Calculated properties

Hf4MnFe3 (space group P4/mmm), neutral Hf antisite on the Mn site, 32-atom cell, from the pure elements | r²SCAN (remark: doubtful: it includes the strain energy of another functional's geometry) | defect formation enthalpy ΔH_f: 2.42 eV
NbNi2Al (space group P4/mmm) | HSEsol | average DOS within approximately ±0.4 eV of the Fermi level: 0.465 states/eV per atom
BaSnBi2, (001) film, about 9 Å thick (on the ordered crystal's own axes), with Sb for the outermost Bi | HSE06 | workfunction: 3.57 eV
Zr6PdIn (space group Pm-3) | r2SCAN+SOC | average DOS within approximately ±0.4 eV of the Fermi level: 1.014 states/eV per atom
MoVS4 (space group C2/m), sheet, 1 layer | rev-vdW-DF2 | workfunction: 6.15 eV
(100)-oriented SrNiSi3 surface (space group I4mm), 6.2 Å film | HSE06 | workfunction: 3.85 eV
SbSeO, Pb on the Sb site in a sheet, 1 in 10 | r²SCAN (remark: doubtful: it includes the strain energy of another functional's geometry) | energy of substitution: -0.07 eV
Mg4Pt2InAl (space group P-6m2), Sn on the In site, 1 in 4 | r2SCAN+SOC (remark: doubtful) | average DOS within approximately ±0.4 eV of the Fermi level: 0.252 states/eV per atom
NbAu2Ag (space group R3m) | GGA-PBEsol | average DOS within approximately ±0.2 eV of the Fermi level: 0.631 states/eV per atom | average Fermi velocity: 5.170 10⁵ m/s | shear modulus (VRH average): 18.92 GPa | Young's modulus (Voigt–Reuss–Hill average): 54.58 GPa | c11: 175.9 GPa | c12: 165.2 GPa
MgSc2In (space group Pmmm) | r²SCAN | E_form: -0.33 eV/atom
W2MoGe2Si4 (space group I4mm), neutral W-on-Mo antisite, 36-atom cell, from the pure elements | GGA-PBEsol | defect formation enthalpy ΔH_f: 0.54 eV
(110)-oriented FePd3Cu surface (space group Cmcm), 7.6 Å film | HSE06 | total magnetic moment per atom: 0.84 Bohr magnetons per atom
LaAuCuGa2 (space group P4/nmm) | GGA-PBEsol | E_form: -0.58 eV/atom
ramsdellite TiO2 (space group Pnma), Ca on the Ti site, 12.5% Ca | r²SCAN | net spin magnetic moment per cell: 2 μB | maximum spin magnetic moment on a single atom: 0.759 μB
BeZn2SeTe2 (space group P3m1), (11-20) surface, 6.1 Å film | GGA-PBEsol | E_vac − E_VBM: 5.50 eV
Ca2CdPAs (space group Cmc21) | HSE06 | CBM effective mass: 0.17 m_0
(100)-oriented Ba2HgSbBi surface (space group Cmc21), 7.4 Å film | HISS | theoretical bandgap: 1.29 eV
Sn2Si4C3Ge3 (space group P1), neutral C vacancy (next to 3 Si and 1 Sn), 24-atom cell | GGA-PBEsol | average DOS within approximately ±0.4 eV of the Fermi level: 0.164 states/eV per atom
(110)-oriented Y4IrAg3 surface (space group P4/mmm), 9.9 Å film | GGA-PBEsol | surface energy σ: 1.09 J m⁻²
Cu2HgSiS2TeSe (space group P1) | r2SCAN-L (remark: doubtful: it includes the strain energy of another functional's geometry) | excess enthalpy over a mechanical mixture of C2 Cu2HgSiS2Se2 and C2 Cu2HgSiS2Te2: 3.966 meV per atom
TaTi7Si7Ge (space group Pm), neutral vacant Si site (site 1 of 7), 32-atom cell, from the pure elements | r²SCAN (remark: doubtful: it includes the strain energy of another functional's geometry) | defect formation enthalpy ΔH_f: 1.78 eV
TaWMo (space group I4mm), (100) surface, 12.7 Å film | r²SCAN | workfunction: 4.20 eV
Sc3Sn5 (space group P-62m) | PET-OMAD-S (machine-learned potential) | c11: 26.44 GPa | c12: 103.2 GPa | c13: 55.92 GPa | c33: 95.65 GPa | c44: 25.05 GPa | maximum phonon frequency at Γ (simulation cell): 192.8 cm⁻¹
PdSeS (space group P3m1), sheet, 3 layers | HSE06+D3(BJ) (remark: doubtful: this k-mesh is coarse for a metal) | workfunction: 4.83 eV
W3MoS8 (space group P-6m2), neutral S-on-Mo antisite, 48-atom cell | CAM-B3LYP (remark: doubtful) | theoretical largest eigenvalue gap in the neighborhood of the Fermi level: 3.188 eV [lab value: Mo0.25W0.75S2 (alloy, P63/mmc): optical gap = 1.9 eV (1 layer, reflectance contrast at room temperature)]
Tl2InTiCl6 (space group R-3), I on the Cl site, 1 in 18 | r²SCAN | net spin magnetic moment per cell: 3 μB | maximum spin magnetic moment on a single atom: 0.866 μB
Tl2BiAsTe4 (space group P2/m), neutral Tl vacancy (site 1 of 2), 32-atom cell, from the pure elements | r2SCAN+rVV10 (remark: doubtful: the cell's symmetry or starting geometry may have kept it from a lower structure) | defect formation enthalpy ΔH_f: 0.99 eV
Sr2AlNbO6 (space group Fm-3m) | r²SCAN | a-axis lattice constant: 7.787 Å [lab value: a = 7.779 Å (295 K, X-ray powder diffraction)]
As3PTe6 (space group Cm) | rVV10 | volume: 29.4 Å3/atom
InSbTe2, Se on the Te site (5-fold site) in a sheet, 1 in 16 | GGA-PBEsol | energy of substitution: -0.27 eV
Ag2MnSbSe4 (space group Pmn21), neutral vacant Sb site, 32-atom cell | r²SCAN | mean radial displacement of the defect's first coordination shell (positive outward): -0.152 Å | maximum host-atom displacement: 0.479 Å
LiCuAg2ZrSe4 (space group P-42m) | SevenNet-0 (machine-learned potential) | θ_D from elastic constants: 183.5 K